Calculated properties

DFT-PBEsol gives a (100) slab of ZnCdMgTe3 (space group Imm2, No. 44) (8.9 Å film) an electron affinity of 3.65 eV.

PET-OMat-S (machine-learned potential) predicts that Ga substituting for N in CuBC4N4 (space group P-43m) (1 in 16) has a substitution energy E_sub of 4.63 eV.

DFT (r2SCAN) gives CuIn3P2S2 (space group P-4m2) a volume of 23.4 Å3/atom.

MACE-MPA-0 (machine-learned potential) predicts that TiTa2O6 (space group P4_2/mnm, No. 136) has a formation energy of -2.94 eV/atom.

DFT (r2SCAN) predicts that In6PAs5 (space group R3, No. 146) has a unit-cell edge length a of 7.421 Å and a unit-cell parameter c of 21.13 Å.

DFT-PBEsol gives a gallium-for-vanadium substitution (Ga_V) in kagome-staircase nickel orthovanadate (1 in 4) a substitution energy E_sub of 3.53 eV.

HISS gives the (100) surface of MgZn2S3 (space group Cmc21) (11.6 Å film) an ionisation energy of 7.59 eV.

MS0 gives W3SeS4Te (space group Cm) (remark: doubtful: it includes the strain energy of another functional's geometry) an alloy formation enthalpy from the Cm parent compounds W3Se5Te and W3S5Te of -2.695 meV per atom.

hybrid DFT (HSE06) gives Mn3Ge (space group Fm-3m) (remark: doubtful) a volume of 16.1 Å3/atom.

PET-MAD-S 1.6 (machine-learned potential) gives a (010) slab of Al2GaCuIr2Ti3 (space group Amm2, No. 38) (6.2 Å film) a surface energy σ of 2.46 J/m2.

DFT (LDA) predicts that the (100) surface of HfNb2Si2 (space group P4/mbm) (13.6 Å film) has a vacuum work function of 4.36 eV.

DFT (LDA) predicts that a neutral gold antisite on the nickel site (Au_Ni) (next to 2 Au, 4 Ni and 6 Zn) in Zn5AuNi6 (space group P2/m, No. 10) (24-atom cell) has a DOS near EF (about ±0.4 eV) of 0.398 states/eV per atom.

HSE06+D3(BJ) gives BeTe (beryllium telluride) (space group R-3m, No. 166) a calculated largest gap near EF of 2.520 eV and a calculated occupied-unoccupied gap of 2.520 eV. In the lab, BeTe (zincblende, F-43m) shows a band gap of 2.7 eV.

DFT-PBEsol gives a (001) slab of CaC2-type yttrium dicarbide (12.3 Å film) a DOS near EF (about ±0.2 eV) of 0.283 states/eV per atom.

hybrid DFT (HSE06) predicts that a (100) slab of Hg2CdS3 (space group I-4m2, No. 119) (4.1 Å film) has an electron affinity of 3.91 eV.

hybrid DFT (HSE06) gives a bismuth-for-tellurium substitution (Bi_Te) (site 2 of 3) in Cd3Mg2Se2Te3 (space group Cm, No. 8) (1 in 9) (remark: doubtful: it includes the strain energy of another functional's geometry) a substitution energy E_sub of 2.49 eV.